- Y2OBr2 [C2/m]: r²SCAN+D3(BJ) lattice parameter a 19.84 Å, b-axis lattice constant 3.888 Å, c-axis lattice parameter 6.634 Å, ρ 4.618 g/cm3, average nearest-neighbor distance 2.486 Å, conventional-cell β 96.28 degrees
- cubic Nb6FeSn [Pm-3], point defect Sb(Sn), 1 out of 4: DFT (r2SCAN) (remark: doubtful: the cells may be in different spin or electronic states, so their differences needn't come from the stated change) lattice parameter a 5.208 Å, average of the 12 shortest interatomic distances from the doping site 2.927 Å, lattice volume change on a per-atom basis 1.536 %
- rhombohedral lanthanum aluminum oxide [R-3c], point defect Nb(Al), 1 out of 8: DFT (r2SCAN) lattice parameter a 5.451 Å, c-axis lattice parameter 13.16 Å, average of the 6 shortest interatomic distances from the doping site 2.065 Å, lattice volume change on a per-atom basis 3.474 %
- HfZrTaS6, point defect Br(S) (next to 1 Hf and 2 Zr) in a sheet, 1 out of 18: DFT (r2SCAN) lattice parameter a 3.558 Å, b-axis lattice constant 18.64 Å, thickness between the outermost atoms 3.250 Å, average of the 3 shortest interatomic distances from the doping site 2.830 Å
- tetragonal Ca4Mg [I4/m]: DFT (r2SCAN) lattice parameter a 9.757 Å, c-axis lattice parameter 4.062 Å, ρ 1.585 g/cm3, average nearest-neighbor distance 3.449 Å, min. internuclear distance 3.449 Å
- tetragonal Ta5VSn2 [P-4m2], point defect Hf(V), 1 out of 4: DFT (r2SCAN) lattice parameter a 5.285 Å, c-axis lattice parameter 5.232 Å, average of the 14 shortest interatomic distances from the doping site 3.107 Å, lattice volume change on a per-atom basis 1.323 %
- Hf3ZrNi4Ga2Sb2 [C2]: hybrid DFT (HSE06) lattice parameter a 8.420 Å, b-axis lattice constant 11.89 Å, c-axis lattice parameter 5.954 Å, ρ 9.799 g/cm3, average nearest-neighbor distance 2.544 Å, conventional-cell β 135.0 degrees
- orthorhombic HfZrTi2Si8 [Pmm2], point defect Nb(Zr), 1 out of 4: DFT (r2SCAN) lattice parameter a 3.591 Å, b-axis lattice constant 3.612 Å, c-axis lattice parameter 14.05 Å, average of the 10 shortest interatomic distances from the doping site 2.750 Å, lattice volume change on a per-atom basis -0.797 %
- monoclinic Ta2W2MoRu5 [P2/m]: DFT (r2SCAN) lattice parameter a 6.916 Å, b-axis lattice constant 2.968 Å, c-axis lattice parameter 7.462 Å
- rhombohedral BeCd2Zn5Te8 [R3m]: hybrid DFT (HSE06) lattice parameter a 4.369 Å, c-axis lattice parameter 86.24 Å
- orthorhombic Hg5Zn2Te7 [F222]: DFT (r2SCAN) lattice parameter a 6.429 Å, b-axis lattice constant 6.432 Å, c-axis lattice parameter 45.30 Å
- monoclinic GaTe [C2/m], Hg substituting for Ga (site 1 of 3), 1 in 18: r²SCAN+D3(BJ) lattice parameter a 17.49 Å, b-axis lattice constant 4.112 Å, c-axis lattice parameter 10.62 Å, average of the 4 shortest interatomic distances from the doping site 2.788 Å, lattice volume change on a per-atom basis -0.158 %
- tetragonal CrPd14Te [P4/mmm]: DFT (r2SCAN) lattice parameter a 5.588 Å, c-axis lattice parameter 7.816 Å
- fergusonite LuNbO4 [C2/c], V substituting for Nb, 1 in 4: DFT (r2SCAN) lattice parameter a 7.148 Å, b-axis lattice constant 10.86 Å, c-axis lattice parameter 5.073 Å, average of the 4 shortest interatomic distances from the doping site 1.736 Å, lattice volume change on a per-atom basis -0.674 %
- hafnium(IV) selenide, two-dimensional crystal: DFT (r2SCAN) lattice parameter a 3.775 Å, thickness between the outermost atoms 3.102 Å
- Mg3ZnSe4 [P-43m], Te substituting for Se, 12.5% Te: hybrid DFT (HSE06) lattice parameter a 5.954 Å, average of the 4 shortest interatomic distances from the doping site 2.693 Å, lattice volume change on a per-atom basis 3.196 %
- tetragonal Cr4AgZnSe8 [I-4m2], point defect I(Se) (next to 1 Ag and 3 Cr), 1 out of 16: DFT (r2SCAN) lattice parameter a 7.554 Å, c-axis lattice parameter 10.69 Å, average of the 4 shortest interatomic distances from the doping site 2.783 Å, lattice volume change on a per-atom basis 2.155 %
- rhombohedral La2YLuO6 [R3]: DFT (r2SCAN) lattice parameter a 5.940 Å, c-axis lattice parameter 15.48 Å
- tetragonal Ba2AuTe2F2 [P-4m2], point defect Sb(Te), 1 out of 8: DFT (r2SCAN) lattice parameter a 4.630 Å, c-axis lattice parameter 8.743 Å, average of the 2 shortest interatomic distances from the doping site 2.588 Å, lattice volume change on a per-atom basis 0.166 %
- tetragonal Zr3Zn4Se [I4/mcm], point defect P(Se), 1 out of 4: DFT (r2SCAN) lattice parameter a 7.366 Å, c-axis lattice parameter 10.27 Å, average of the 6 shortest interatomic distances from the doping site 2.639 Å, lattice volume change on a per-atom basis -0.780 %
- orthorhombic Y3CuO [Cmcm]: DFT (r2SCAN) lattice parameter a 3.599 Å, b-axis lattice constant 12.06 Å, c-axis lattice parameter 9.393 Å, ρ 5.642 g/cm3, average nearest-neighbor distance 2.539 Å, min. internuclear distance 2.449 Å
- MoPd6In [P4/mmm], Sn substituting for In, 1 in 4: DFT (r2SCAN) lattice parameter a 3.946 Å, c-axis lattice parameter 7.936 Å, average of the 12 shortest interatomic distances from the doping site 2.832 Å, lattice volume change on a per-atom basis 0.095 %
- rhombohedral Rb2K2HgP2 [R-3m], point defect In(Hg), 1 out of 4: DFT (r2SCAN) lattice parameter a 5.765 Å, c-axis lattice parameter 28.04 Å, average of the 2 shortest interatomic distances from the doping site 2.384 Å, lattice volume change on a per-atom basis 0.982 %
- orthorhombic YScInN3 [Pmmn], point defect Ge(In), 1 out of 8: DFT (r2SCAN) lattice parameter a 3.313 Å, b-axis lattice constant 4.716 Å, c-axis lattice parameter 9.887 Å, average of the 6 shortest interatomic distances from the doping site 2.323 Å, lattice volume change on a per-atom basis -0.252 %
- Ga4As3Sb [Pmm2]: DFT (r2SCAN) lattice parameter a 4.092 Å, b-axis lattice constant 8.193 Å, c-axis lattice parameter 5.771 Å
- orthorhombic RuSbP [Pmn2_1]: DFT (r2SCAN) lattice parameter a 3.065 Å, b-axis lattice constant 5.562 Å, c-axis lattice parameter 6.306 Å
- tetragonal zirconium oxide, point defect Gd(Zr), 1 out of 8: DFT-PBEsol lattice parameter a 3.622 Å, c-axis lattice parameter 5.174 Å, average of the 4 shortest interatomic distances from the doping site 2.284 Å, lattice volume change on a per-atom basis 2.038 %
- tetragonal Ta2Co [I4/mcm], point defect Nb(Ta), 1 out of 16: DFT (r2SCAN) lattice parameter a 6.079 Å, c-axis lattice parameter 4.968 Å, average of the 15 shortest interatomic distances from the doping site 2.973 Å, lattice volume change on a per-atom basis 0.045 %
- orthorhombic Ga2AlSb3 [Pmm2], point defect Mg(Ga) (site 2 of 3), x_Mg = 25%: DFT (r2SCAN) lattice parameter a 4.316 Å, b-axis lattice constant 13.25 Å, c-axis lattice parameter 6.255 Å, average of the 4 shortest interatomic distances from the doping site 2.802 Å, lattice volume change on a per-atom basis 2.633 %
- orthorhombic Ta4W3Mo [Pmmm], point defect Pb(Ta) (next to 4 Mo and 4 W), 1 out of 16: DFT (r2SCAN) lattice parameter a 3.227 Å, b-axis lattice constant 4.581 Å, c-axis lattice parameter 9.151 Å, average of the 8 shortest interatomic distances from the doping site 2.855 Å, lattice volume change on a per-atom basis 0.910 %
- Ba3Sn2O7 [I4/mmm]: DFT (r2SCAN) lattice parameter a 4.148 Å, c-axis lattice parameter 21.56 Å [measured: a = 4.129, c = 21.46 Å (powder)]
- fluorite-type PtSn2 [Fm-3m], point defect Co(Sn), 1 out of 16: DFT (r2SCAN) lattice parameter a 6.431 Å, average of the 4 shortest interatomic distances from the doping site 2.766 Å, lattice volume change on a per-atom basis -2.498 %